With PET-OMat-S (machine-learned potential), we obtain for intermetallic RuRhAg2 (space group P4/mmm, #123) a formation enthalpy of 0.66 eV per atom. Calculations on La4N2Te3 (space group Pnnm, #58) with SevenNet-l3i5 (machine-learned potential) (remark: without LO-TO splitting) yield a highest Γ-point phonon frequency of 467 cm^-1. With revPBE, we obtain for gallium phosphide (GaP) (space group R-3m, #166) a calculated minimum direct band gap of 1.335 eV. In the lab, GaP (F-43m) shows a smallest direct gap of 2.9 eV (extrapolated to 0 K, photoconductivity). Calculations on Cd2Zn3S3Te2 (space group R3m, #160) ((11-20) biaxial strain, ε = +0.5%) with PBEsol yield a volume of 24.9 Å3/atom. Calculations on vacancy-ordered double perovskite Cs2PbCl6 (under 1.5 GPa) with LDA yield a volume of 26.7 Å3/atom. Experimentally, Cs2PbCl6 (Fm-3m) at ambient pressure has a volume of 31.39 Å³/atom (diffraction). Calculations on FeCoB2 (space group Pmn21) with LDA yield a magnetization M of 0.26 μ_B/atom. Calculations on calcium lead zirconium oxide (CaPbZr2O6) (space group Amm2, #38) (under 16 GPa) with MACE-MPA-0 (machine-learned potential) yield a volume of 13.0 Å3/atom. With LDA, we obtain for intermetallic TiCo2Ta (space group P4/mmm, #123) (under +3.6% shear between [001] and [110]) a magnetization M of 0.00 μ_B/atom.